DFT results

| Crystal | Space group | System | Functional | Remark | Result | measured |
|---|---|---|---|---|---|---|
| Au7Zn | P2/m, No. 10 | uniaxially strained by -1.5% along [010] | MACE-MPA-0 (machine-learned potential) | - | E(ε) − E(0) 0.502 meV per atom; uniaxial tensile stress (negative in compression) -0.635 GPa | - |
| YScAl4N6 | Cm, No. 8 | -0.75% isotropic strain within the (001) plane | r2SCAN | - | hole effective mass m_h* harmonically averaged over directions 0.515 mₑ; E(ε) − E(0) 0.747 meV per atom; average in-plane stress (tensile positive) -1.756 GPa | - |
| MgPt | P213 | - | PBE | - | near-Fermi-level density of states (DOS, window half-width ≈ 0.2 eV) 0.405 states/eV per atom | - |
| Zr3S2Se4 | - | nanosheet, with the lattice vectors of Sn3S2Se4 | PBE | doubtful | E_vac − E_VBM 5.9 eV | - |
| ZrSiC2 | P3m1, No. 156 | P3m1 ordering, 38% unlike pairs | PBEsol | - | energy relative to the ordered P63mc structure -14.06 meV per atom | - |
| CdI2-type PtSe2 | - | - | PBE+D3(BJ) | - | bulk modulus 71 GPa | - |
| GePbCSn | P3m1, No. 156 | pressurized to 4 GPa | rev-vdW-DF2 | - | change in cell volume -6.337 % | - |
| HfSnO4 | Cmmm, No. 65 | - | PET-OMat-S (machine-learned potential) | - | mean atomic volume 13 Å³ per atom | - |
| Sr2ZrRuO6 | C2/m, No. 12 | - | PBE | doubtful: it includes the strain energy of another functional's geometry | heat of formation -2.6 eV per atom | - |
| Zr2TiNiSi4 | Pm, No. 6 | uniaxially strained by -2% along [010] | r2SCAN | - | mean atomic volume 15 Å³ per atom | - |
| cubic perovskite CsCaBr3 | Pm-3m | - | MACE-MPA-0 (machine-learned potential) | - | frequency of the lowest Γ-point optical mode (negative values denote imaginary frequencies) 31.48 cm⁻¹ | - |
| AuIn4 | I4/mmm | - | PET-OMat-S (machine-learned potential) | doubtful: it relaxed to a cell whose proportions differ from the given one's by over 8% | elastic stiffness c11 42.54 GPa; elastic stiffness c12 31.52 GPa; elastic stiffness c13 36.02 GPa; elastic stiffness c33 57.36 GPa; elastic stiffness c44 -4.23 GPa | - |
| alpha-PbO2-type SnO2 | - | - | PET-OMat-S+D3(BJ) (machine-learned potential) | - | Debye characteristic temperature from elastic data 491.7 K | SnO2 (P42/mnm): Debye temperature 570 K |
| AlVC2 | P3m1, No. 156 | uniaxially strained by +2% along [0001] | PBEsol | - | total magnetic moment per atom 0.0 Bohr magnetons per atom | - |
| Pd3P2S8 | P-3m1, No. 164 | -0.5% isotropic strain within the (0001) plane | PBE+D3(BJ) | - | lattice constant a 6.756 angstrom; unit cell dimension c 7.285 angstrom; ρ_calc 3.678 g/cm3; average nearest-neighbor distance 2.111 angstrom; d_min(P–first shell) 1.915 angstrom; longest P bond length in the first coordination shell 2.125 angstrom | unstrained Pd3P2S8 (trigonal, P-3m1): a = 6.836, c = 7.239 Å (single crystal) |
| B12PbSn | P4/mmm, No. 123 | pressurized to 6 GPa | PW91 | - | calculated minimum direct band gap 0.853 eV | - |
| ordered Ge1.5Si1.5N4 | C2, No. 5 | - | PET-OMAD-S (machine-learned potential) | - | heat of formation -0.7 eV per atom | - |
| SnMgO2 | - | nanosheet, uniaxial strain ε_xx = -3%, x ∥ shortest lattice vector | PBE | - | E(ε) − E(0) 3.124 meV per atom; 2D uniaxial stress σ (positive in tension) -0.822 N/m | - |
| SnPtS4 | - | nanosheet, +2% equibiaxial in-plane strain | PBE | - | average nearest-neighbor distance 2.454 angstrom; thickness between the outermost atoms 2.747 angstrom; d_min(S–first shell) 2.417 angstrom; longest S bond length in the first coordination shell 2.611 angstrom | - |
| InAs | - | uniaxially strained by -1.5% along [111] | PET-OMat-S+D3(BJ) (machine-learned potential) | - | mean atomic volume 28 Å³ per atom | unstrained InAs (F-43m): volume 27.79 Å³/atom (diffraction) |
| PbSb | P-6m2 | - | PBEsol | - | near-Fermi-level density of states (DOS, window half-width ≈ 0.2 eV) 0.548 states/eV per atom; average Fermi velocity 11.31 10⁵ m/s | - |
| Sc2GeHfO7 | Cm, No. 8 | +2% isotropic strain within the (001) plane | PET-MAD-S 1.6 (machine-learned potential) | - | mean atomic volume 14 Å³ per atom | - |
| ordered Ge0.5Si0.5O2 | Cm, No. 8 | Cm ordering, 50% unlike pairs | PBE | - | heat of formation -2.1 eV per atom | - |
| WNbO4 | Pmmm | - | CHGNet 0.3.0 (machine-learned potential) | doubtful: it relaxed to a cell whose proportions differ from the given one's by over 8% | mean atomic volume 12 Å³ per atom | - |